DFT results

Calculations on In3Al3Se2Te4 (Cm) ((001)-plane biaxial strain: +1%) with HSE06+D3 yield a unit-cell edge length a of 19.07 Å, a b-axis lattice constant of 4.094 Å, a c of 10.58 Å, a ρ_calc of 4.596 g/cc, an average nearest-neighbor distance ⟨dNN⟩ of 2.632 Å and a minimum first-shell distance around Al of 2.505 Å.
Calculations on Au5Ag4Sb (P3m1) with r2SCAN meta-GGA yield a unit-cell edge length a of 4.544 Å, a c of 11.47 Å, a ρ_calc of 12.45 g/cc, an average nearest-neighbor distance ⟨dNN⟩ of 2.753 Å, a minimum first-shell distance around Sb of 2.805 Å and a distance from antimony to the furthest atom in its first coordination sphere of 3.296 Å.
Calculations on Ga3Al2P4Sb (Imm2) ((001)-plane biaxial strain: +3%) with HSE06 hybrid DFT yield a unit-cell edge length a of 4.079 Å, a b-axis lattice constant of 4.082 Å, a c of 27.24 Å, a ρ_calc of 3.725 g/cc, an average nearest-neighbor distance ⟨dNN⟩ of 2.434 Å and a minimum first-shell distance around Ga of 2.418 Å.
Measurements on unstrained CO2 (cubic, Pa-3) find a density of 1.56 g/cm³ (194 K). Calculations on CO2 (Pbcn) ((100)-plane biaxial strain: -2.25%) with HSE06+D3 yield a unit-cell edge length a of 4.940 Å, a b-axis lattice constant of 6.274 Å, a c of 5.804 Å, a ρ_calc of 1.625 g/cc, an average nearest-neighbor distance ⟨dNN⟩ of 1.162 Å and a minimum first-shell distance around C of 1.162 Å.
With DFT (PBEsol), we obtain for Fe7Ni3 (C2/m) a unit-cell edge length a of 12.82 Å, a b-axis lattice constant of 3.439 Å, a c of 4.998 Å, a ρ_calc of 8.708 g/cc, an average nearest-neighbor distance ⟨dNN⟩ of 2.443 Å and a ∠(a, c) of the conventional cell of 101.0 deg.
With r2SCAN meta-GGA, we obtain for W3MoN4 (Cm) a unit-cell edge length a of 5.726 Å, a b-axis lattice constant of 11.53 Å, a c of 2.862 Å, a ρ_calc of 14.28 g/cc and an average nearest-neighbor distance ⟨dNN⟩ of 2.176 Å.
With rVV10, we obtain for C6H16O14 (P-1) a unit-cell edge length a of 6.135 Å, a b-axis lattice constant of 6.936 Å, a c of 7.297 Å, a ρ_calc of 1.955 g/cc, an average nearest-neighbor distance ⟨dNN⟩ of 1.063 Å and a minimum first-shell distance around H of 0.984 Å.
Calculations on PtSCl2 (P-1) (+1.2% biaxial strain in the (100) plane) with r2SCAN+rVV10 yield a unit-cell edge length a of 3.966 Å, a b-axis lattice constant of 6.588 Å, a c of 7.580 Å, a ρ_calc of 5.405 g/cc, an average nearest-neighbor distance ⟨dNN⟩ of 2.197 Å and a minimum first-shell distance around Cl of 2.079 Å.
Calculations on SrCuO6I (P-31c) with r2SCAN meta-GGA yield a unit-cell edge length a of 5.145 Å, a c of 10.75 Å, a ρ_calc of 5.043 g/cc, an average nearest-neighbor distance ⟨dNN⟩ of 1.964 Å, a minimum first-shell distance around Sr of 2.535 Å and a distance from strontium to the furthest atom in its first coordination sphere of 2.535 Å.
Calculations on ZnHfS3 (R-3) (at 6 GPa) with r2SCAN meta-GGA yield a unit-cell edge length a of 6.215 Å, a c of 16.77 Å, a ρ_calc of 6.039 g/cc, an average nearest-neighbor distance ⟨dNN⟩ of 2.383 Å and an avg. NN distance at the S site (4 neighbors) of 2.496 Å.
Calculations on ScAsS (P4/nmm) with r2SCAN meta-GGA yield a unit-cell edge length a of 3.675 Å, a c of 8.086 Å, a ρ_calc of 4.620 g/cc and an average nearest-neighbor distance ⟨dNN⟩ of 2.654 Å.
Calculations on Ti2NbWC3 (Cm) with r2SCAN meta-GGA yield a unit-cell edge length a of 10.12 Å, a b-axis lattice constant of 3.086 Å, a c of 5.320 Å, a ρ_calc of 8.310 g/cc, an average nearest-neighbor distance ⟨dNN⟩ of 2.109 Å and a ∠(a, c) of the conventional cell of 100.6 deg.
With DFT (PBEsol), we obtain for TbMn4Au (F-43m) (remark: not the ground state) a unit-cell edge length a of 6.965 Å, a ρ_calc of 11.32 g/cc and an average nearest-neighbor distance ⟨dNN⟩ of 2.598 Å.
Measurements on unstrained Ti2N (P42/mnm) find a = 4.945, c = 3.034 Å (database) and a density of 4.913 g/cm³ (X-ray density). Calculations on ε-Ti2N (P42/mnm) (-3% uniaxial strain along [001]) with r2SCAN meta-GGA yield a unit-cell edge length a of 4.966 Å, a c of 2.932 Å, a ρ_calc of 5.041 g/cc, an average nearest-neighbor distance ⟨dNN⟩ of 2.045 Å, a minimum first-shell distance around N of 2.045 Å and a distance from nitrogen to the furthest atom in its first coordination sphere of 2.085 Å.
In experiments on unstrained CS2 (Cmce), the density is 1.554 g/cm³. Calculations on CS2 (P42/mnm) (+1.5% biaxial strain in the (001) plane) with HSE06+D3 yield a unit-cell edge length a of 5.522 Å, a c of 6.200 Å, a ρ_calc of 1.338 g/cc, an average nearest-neighbor distance ⟨dNN⟩ of 1.542 Å, a minimum first-shell distance around C of 1.542 Å and a distance from carbon to the furthest atom in its first coordination sphere of 1.542 Å.
Calculations on Si5C2Sn3 (Cm) (at 10 GPa) with r2SCAN meta-GGA yield a unit-cell edge length a of 13.14 Å, a b-axis lattice constant of 3.194 Å, a c of 9.696 Å, a ρ_calc of 5.066 g/cc, an average nearest-neighbor distance ⟨dNN⟩ of 2.105 Å and a minimum first-shell distance around Si of 1.809 Å.